| Crystal | Space group | System | Functional | Remark | Result | experiment |
|---|---|---|---|---|---|---|
| Al2O6SnSr | P-3m1, #164 | - | vdW-DF3-opt2 | - | cell volume per atom 12.2 Å³/atom | - |
| MgNi9Y2 | R3m, #160 | (10-10)-plane biaxial strain: -0.75% | PBEsol | - | cell volume per atom 13.2 Å³/atom | - |
| AsGa3InSb3 | Amm2, #38 | - | MS2 | doubtful: it includes the strain energy of another functional's geometry | formation enthalpy -0.14 eV per atom | - |
| Ta2ZnC | R-3m | - | r2SCAN+SOC | - | cell volume per atom 14.2 Å³/atom | - |
| FeCo5Ga2 | I4/mmm | - | MS-PBEl | - | magnetic moment 1.29 μB/atom | - |
| Mg2Sc2O5 | P63/mmc | -3% uniaxial strain along [1-100] | HSE06 | - | calculated band gap 4.50 eV | - |
| MgCl2 | - | sheet, -0.5% biaxial strain in its plane | LDA | - | electron effective mass m* 0.38 m_0 | - |
| CoCrO6Y2 | R-3, #148 | - | r²SCAN | - | largest local magnetic moment (spin contribution) 2.908 μB | - |
| C6Ta5 | Cmmm, #65 | - | PET-MAD-S 1.6 (machine-learned potential) | without LO-TO splitting | maximum zone-center phonon frequency (no LO-TO splitting) 923 1/cm | - |
| CdCs4Si2Zn | C2/m, #12 | - | MACE-MPA-0 (machine-learned potential) | - | minimum optical phonon frequency ω_min at the Γ point (imaginary modes negative) 29.01 1/cm | - |
| α-GeSe | Pnma | +1.5% uniaxial strain along [010] | r2SCAN+rVV10 | - | calculated band gap 1.08 eV | unstrained GeSe (Pnma): band gap = 1.2 eV (optical) |
| Co7Cr | P4/mmm, #123 | - | PET-OMat-S (machine-learned potential) | without LO-TO splitting | maximum zone-center phonon frequency (no LO-TO splitting) 240 1/cm | - |
| In2LaPt | Cmcm | - | PBEsol | - | minimum optical phonon frequency ω_min at the Γ point (imaginary modes negative) 65.05 1/cm | - |
| Au2CsP | I41/amd, #141 | - | HSE06 | doubtful: it includes the strain energy of another functional's geometry | formation enthalpy -0.48 eV per atom | - |
| AsErNi | F-43m, #216 | - | r²SCAN | - | minimum optical phonon frequency ω_min at the Γ point (imaginary modes negative) 173.4 1/cm | - |
| D024 TiPt3 | P63/mmc | - | TPSS | - | density of states N(E) averaged over approximately E_F ± 0.4 eV 0.561 states/eV per atom | - |